## rhombohedral PtPdF6 [R-3], -1% uniaxial strain parallel to [0001]
MACE-MPA-0 (machine-learned potential) results
volume: 14.7 Å³/atom
lab value: unstrained PtPdF6 (R-3): volume 13.11 Å³/atom (diffraction)